DFT results

crystal	space group	case	functional	remark	calculated VBM–CBM gap [eV]	lab value
monoclinic lithium zirconium oxide	C2/c, #15	-	r²SCAN0	-	6.7	smallest direct gap 5.5 eV (powder, UV-vis diffuse reflectance)
low-temperature argyrodite Ag<sub>8</sub>SnSe<sub>6</sub>	-	-	revPBE	it relaxed far from the starting structure	0.1	band gap 0.82 eV
Zn3In2S6	P3m1	on the r2SCAN+rVV10 structure	HSE06 with spin-orbit coupling	-	0.8	optical gap 2.74 eV (extrapolated as for an indirect gap, at room temperature, by diffuse reflectance, on a powder)
monoclinic NaBa<sub>2</sub>Cu<sub>3</sub>S<sub>5</sub>	C2/m, #12	using the r²SCAN-relaxed structure	DD-RSH-CAM with spin-orbit coupling	-	2.3	-
CsTa3O6(SeO3)2	P-3m1	-	PBE0	-	5.0	-
orthorhombic sodium trifluoromanganate	Pnma, #62	-	DFT-HSE06	-	4.9	-
tetragonal La<sub>4</sub>InSbS<sub>9</sub>	P4<sub>1</sub>2<sub>1</sub>2, #92	using the r²SCAN-relaxed structure	DFT-HSE06	-	3.2	optical gap 2.07 eV
half-Heusler ErPdSb	-	-	HSE06, corrected for spin-orbit coupling	4f levels left out	0.4	band gap 0.28 eV (polycrystal, Arrhenius slope of high-temperature resistivity)
cubic barium metatitanate	-	-	DFT-HSE06	-	3.2	band gap 3.41 eV (thermal gap from high-temperature equilibrium conductivity (above 600 C), conductivity minimum vs PO2)
YbAs	Fm-3m	-	r²SCAN0	-	0.0	band gap 0 eV (a metal, no gap)
orthorhombic mercury(II) sulfate	Pmn2<sub>1</sub>, #31	-	PBE+D3	-	1.4	band gap 4.13 eV (298 K, UV-Vis-NIR transmittance)
orthorhombic Na<sub>3</sub>VB<sub>6</sub>O<sub>13</sub>	P2<sub>1</sub>2<sub>1</sub>2<sub>1</sub>, #19	using the r²SCAN-relaxed structure	PBE0	it relaxed far from the starting structure	6.0	-
monoclinic Li<sub>2</sub>MoO<sub>3</sub>(TeO<sub>3</sub>)	P2<sub>1</sub>/c, #14	using the r²SCAN-relaxed structure	QSGW	-	6.0	-
tetragonal PbTiO3	P4mm	-	DFT-r2SCAN	-	2.1	-
Na2CdSnS4	C2	-	RPBE	-	2.0	-
sinoite (disilicon dinitride oxide)	-	-	vdW-DF3-opt2	-	4.9	-
cubic carbon	Fd-3m, #227	using the r²SCAN-relaxed structure	PBEsol-1/2	-	4.9	band gap 5.47 eV (diamond, 300 K)
tetragonal neodymium ditelluride	P4/nmm, #129	-	HSE06, corrected for spin-orbit coupling	4f levels left out	0.0	band gap 0.48 eV
LaNiO2	P4/mmm	-	HSE06+D3	-	0.0	-
rhombohedral AgBiP<sub>2</sub>Se<sub>6</sub>	R-3, #148	-	vdW-DF-cx	-	1.1	band gap 1.6 eV (an indirect gap, at 20 K, by optical transmission, on a thin flake)
orthorhombic perovskite neodymium scandium oxide	-	using the r²SCAN-relaxed structure	DFT-HSE06	4f levels left out	6.2	NdScO3 (Pnma): band gap 5.52 eV (film, ellipsometry)
double perovskite Ba<sub>2</sub>YbTaO<sub>6</sub>	-	-	B3LYP	-	4.3	-
orthorhombic CsYZnSe<sub>3</sub>	Cmcm, #63	geometry optimized at the r²SCAN+rVV10 level	r²SCANh	-	3.1	band gap 2.29 eV ((001) face, optical)
rock-salt nickelous oxide	-	r2SCAN+U relaxed structure	LC-ωPBE	-	9.6	band gap 4.3 eV (rocksalt (cubic))
CsGdHgSe3	Cmcm	-	DFT-PBE	-	1.3	band gap 2.54 eV (orthorhombic, single crystal, (010) face)
RuO2	P42/mnm	-	r²SCANh	-	0.3	band gap 0 eV (rutile, metallic, no gap)
tetragonal strontium dioxide	I4/mmm, #139	-	r²SCAN+D3	-	3.5	-
orthorhombic lithium gallium diselenide	Pna2<sub>1</sub>, #33	using the r²SCAN-relaxed structure	r²SCAN0	-	4.2	band gap 3.13 eV (295 K, optical transmittance)
monoclinic Li<sub>2</sub>In<sub>2</sub>GeSe<sub>6</sub>	Cc, #9	-	HSE06+D3	-	2.1	optical gap 2.3 eV (at an unstated temperature)
C-type lanthanum sesquioxide	-	-	DFT-HSE06	-	5.0	La2O3 (C-form, Ia-3): optical gap 5.6 eV (film, onset of strong absorption, UV absorption edge)
α-CsCl	Pm-3m	on the r2SCAN+rVV10 structure	r²SCANh	-	6.6	band gap 8.3 eV
Rb3Sb2Br9	P-3m1	on the r2SCAN+rVV10 structure	B3LYP	-	2.8	optical gap 2.48 eV